Within PET-OMat-S (machine-learned potential), Zn₂AuY₃ [P-3m1] is found to have a bulk modulus B of 66 GPa.

Mo₈Nb₂Hf [C2/m] was studied in MACE-MPA-0 (machine-learned potential), where its bulk modulus B equals 275 GPa.

Within PBEsol, Ti6Nb3Fe2Co [Cmmm] is found to have a bulk modulus B of 164 GPa.

Within PET-OMAD-S (machine-learned potential), Pd₆Sc₃Lu₂Y [Immm] is found to have a bulk modulus B of 105 GPa.

CuBa₂Si₂O₇ [P-42₁m] was studied in HSE06, where its bulk modulus B equals 92 GPa.

Al₂InAs₂Sb [I-4m2] was studied in PBEsol, where its bulk modulus B equals 60 GPa.

Within PBEsol, V₂Mg₂O₇ [C2/m] is found to have a bulk modulus B of 111 GPa.

Ni₃TlO₆ [C2/m] was studied in PBEsol, where its bulk modulus B equals 64 GPa.

Within PET-OMat-S+D3(BJ) (machine-learned potential), Bi₂Sb₂S₂Te₃Se [Cm] is found to have a bulk modulus B of 33 GPa.

Within PBEsol, BiZnFr [P-6m2] is found to have a bulk modulus B of 22 GPa.

Ti₅ZrN [Cm] was studied in PET-OMat-S (machine-learned potential), where its bulk modulus B equals 120 GPa.

NbCaO₃ [R3c] was studied in MACE-MPA-0 (machine-learned potential), where its bulk modulus B equals 174 GPa.

CuTi₅ [Cmmm] was studied in EAM (force field), where its bulk modulus B equals 102 GPa.

Within r2SCAN, Al₂In₂Ti₃Hf [I4mm] is found to have a bulk modulus B of 112 GPa.

Ag3BiO4 [P-43n] was studied in MACE-MPA-0 (machine-learned potential), where its bulk modulus B equals 81 GPa.

Tl₃Cs₂I₄Br [C2/m] was studied in PET-MAD-S 1.6+D3(BJ) (machine-learned potential), where its bulk modulus B equals 13 GPa.

Within PET-MAD-S 1.6 (machine-learned potential), CuAgLi₄ [Amm2] is found to have a bulk modulus B of 33 GPa.

ZnAg₂La₆ [P-3m1] was studied in PBEsol, where its bulk modulus B equals 43 GPa.

Within PET-OMAD-S (machine-learned potential), Zr4CSb2As [P-3m1] is found to have a bulk modulus B of 126 GPa.

Within r2SCAN, Y₄Si₃GeO₁₄ [P2₁] is found to have a bulk modulus B of 155 GPa.

Within PET-OMAD-S (machine-learned potential), InRhCu10 [Cm] is found to have a bulk modulus B of 151 GPa.

Within PET-MAD-S 1.6 (machine-learned potential), PdSrBa₂ [Immm] is found to have a bulk modulus B of 17 GPa.

Within PBEsol, AgZnInTe3 [Cm] is found to have a bulk modulus B of 47 GPa.

Within PET-MAD-S 1.6 (machine-learned potential), Be2SnSiSb4 [I-4] is found to have a bulk modulus B of 56 GPa.

Within r2SCAN, Ag₂Rh₄Sc₂B [I4/mmm] is found to have a bulk modulus B of 170 GPa.

Within PET-OMat-S (machine-learned potential), Al₃Zn₃As₂PS₃ [Cm] is found to have a bulk modulus B of 67 GPa.

Mg₄CaSrO₆ [C2/m] was studied in rigid-ion Morse (force field), where its bulk modulus B equals 116 GPa.

Zn₆Mg₆Ca [P6/mmm] was studied in PBEsol, where its bulk modulus B equals 54 GPa.

Au₃La [P6₃/mmc] was studied in PBEsol, where its bulk modulus B equals 96 GPa.

Hf₂ZrSeS₅ [Cm] was studied in rev-vdW-DF2, where its bulk modulus B equals 37 GPa.

Within PET-OMat-S (machine-learned potential), Sn₂Au₂LaBa [P-3m1] is found to have a bulk modulus B of 50 GPa.

Within r2SCAN, L12 Ir₃Hf is found to have a bulk modulus B of 304 GPa. As measured, it has a bulk modulus of 279 GPa (powder, high-pressure X-ray diffraction).